Calculated properties

compound, symmetry, case, experiment, theory, remark, result
β-cesium chloride, -, -, "CsCl (Pm-3m): highest zone-centre phonon 101 cm⁻¹ (film, far-infrared transmission)", MACE-MPA-0 (machine-learned potential), without LO-TO splitting, ω_max(Γ) 101 1/cm
NaTiNBr, R3m, +1.5% biaxial strain in the (0001) plane, -, AM05, -, Fermi-surface average of v_F 1.426 10⁵ m/s; maximum atom-resolved spin moment 0.871 μB; E_strained − E_unstrained 4.606 meV atom⁻¹; average in-plane stress (σ_xx + σ_yy)/2 (tensile > 0) 3.072 GPa
orthorhombic ordered Ta0.25Nb0.75N, "Pmmm, No. 47", -, -, DFT (PBEsol), -, V/N 10.5 Å^3/atom
cubic ordered Sn0.625Ge0.375, "P-43m, No. 215", +1.2% equibiaxial strain in (001), -, LAK, -, density of states N(E) averaged over approximately E_F ± 0.2 eV 0.012 states/eV per atom
rhombohedral GdYP2, "R-3m, No. 166", -, -, DFT (PBE), -, density of states N(E) averaged over approximately E_F ± 0.2 eV 0.100 states/eV per atom; spin polarisation of the electronic states near the Fermi level 26.07 %; maximum atom-resolved spin moment 6.787 μB
tetragonal Cd3Cu3P4, "P-42m, No. 111", at 2 GPa, -, DFT (PBE), -, ΔV/V_0 -2.637 %
rhombohedral Cs4BiTaCl12, "R-3m, No. 166", "+1% (0001) biaxial strain, out-of-plane dimension fixed", -, WC, -, hole conductivity effective mass (directional harmonic mean) 3.609 m0
orthorhombic VTaSi2, "Pmm2, No. 25", -, -, MACE-MPA-0 (machine-learned potential), doubtful: it relaxed to a cell whose proportions differ from the given one's by over 8%, V/N 14.6 Å^3/atom